DFT results

We ran vdW-DF2 on B2 TiOs (Pm-3m) and found that its cell length a is 3.156 angstrom. Experimentally, it has a = 3.08 Å (diffraction).
When ε-FeSi (P213) is calculated with AM05, the G_iso is 158 GPa, the isotropic Young's modulus is 389 GPa, the Poisson's ratio of a randomly oriented polycrystal is 0.235, the C11 is 436 GPa, the C12 is 149 GPa and the C13 is 149 GPa. In experiments on FeSi (P213), the shear modulus is 116.5 GPa (ultrasonic interferometry with synchrotron X-rays), the Young's modulus is 310 GPa, the C11 is 316.7 GPa (single crystal, 300 K) and the C12 is 112.9 GPa (single crystal, 292.8 K, ultrasonic pulse-echo).
When CaC2-type BaC₂ is calculated with revPBE, the E_f is 0.04 eV atom⁻¹. Measurements on it find a formation enthalpy of -18 kcal/mol (298 K).
We ran PBE0 on CsSmGeSe4 (P212121) and found that its average volume per atom is 32.5 Å3/atom. Measurements on CsSmGeSe4 (P212121) find a volume of 31.04 Å³/atom (298 K, diffraction).
When monoclinic NaBa₂Cu₃S₅ (C2/m) is calculated with HSE06+D3, the average volume per atom is 20.2 Å3/atom. In experiments on it, the volume is 21.35 Å³/atom (293 K, diffraction).
We ran B3LYP on hexagonal Zr₅Pb₃ (P6₃/mcm) and found that its average volume per atom is 24.2 Å3/atom. In the lab, Zr5Pb3 (P63/mcm) shows a volume of 23.04 Å³/atom (diffraction).
We ran HSE06 on T′-phase Nd₂CuO₄ (on the r2SCAN+U structure) (remark: on the structure from r²SCAN+U) and found that its high-frequency dielectric constant ε_∞ is 4.72.
We ran LDA on TmFeO3 (Pnma) and found that its average volume per atom is 9.5 Å3/atom. Measurements on it find a volume of 11.10 Å³/atom (diffraction).
We ran r2SCAN0 on monoclinic InCl₃ (C2/m) and found that its cell length a is 6.456 angstrom, its lattice constant b is 11.171 angstrom, its c-axis lattice parameter is 6.531 angstrom and its lattice parameter β is 108.30 °. In experiments on it, a = 6.415, b = 11.09, c = 6.292 Å (229.99 K, X-ray diffraction, on the paper's own axes).
When zircon-type LuVO₄ (I4₁/amd) is calculated with revPBE+D3, the cell length a is 7.045 angstrom and the c-axis lattice parameter is 6.249 angstrom. Experiment gives it a = 7, c = 6.21 Å (ZrSiO4 type).
We ran r2SCAN0 on Pb3BiV3O12 (Cc) and found that its calculated minimum direct energy gap is 4.93 eV.
When spinel CdFe2O4 (Fd-3m) is calculated with B3LYP, the calculated bandgap is 3.31 eV. Measurements on it find a band gap of 2.3 eV.
When AuCu3-type LaPd₃ is calculated with MS2, the cell length a is 4.160 angstrom. In the lab, it shows a = 4.234 Å (diffraction).
We ran r2SCAN, corrected for spin-orbit coupling on Tl2Hg3Se4 (C2/c) and found that its E_f is -0.33 eV atom⁻¹.
We ran DD-RSH-CAM with spin-orbit coupling on rock-salt RbF (Fm-3m) (on the r2SCAN structure) and found that its calculated minimum direct energy gap is 11.95 eV. Measurements on it find a band gap of 10.3 eV.
We ran PBE on alpha-MgH₂ (P4₂/mnm) and found that its E_f is -0.18 eV atom⁻¹. As measured, it has a formation enthalpy of -75.3 kJ/mol (rutile).